Computed values

When Sb2SeTe2 (C2/m) is calculated with PET-OMAD-S+D3(BJ) (machine-learned potential), the incompressibility is 46 GPa. When Sb2SeTe2 (R-3m) is measured, the bulk modulus is 44 GPa (powder, high-pressure X-ray diffraction).
We ran PET-OMat-S (machine-learned potential) on CdZn2Te3 (Imm2) and found that its incompressibility is 39 GPa.
We ran PET-OMat-S (machine-learned potential) on SnY4SbS2 (P2/m) and found that its incompressibility is 67 GPa.
We ran GGA-PBEsol on W5Ta4 (I4/mmm) and found that its incompressibility is 267 GPa.
When Ca5SrSe6 (P-62m) is calculated with MACE-MPA-0 (machine-learned potential), the incompressibility is 46 GPa.
We ran MACE-MPA-0 (machine-learned potential) on In2PdLa3Mg3 (P-62m) and found that its incompressibility is 51 GPa.
When CsSrBiBr6 (P312) is calculated with GGA-PBEsol, the incompressibility is 9 GPa.
We ran GGA-PBEsol on PtRhSr2N (P4/mmm) and found that its incompressibility is 84 GPa.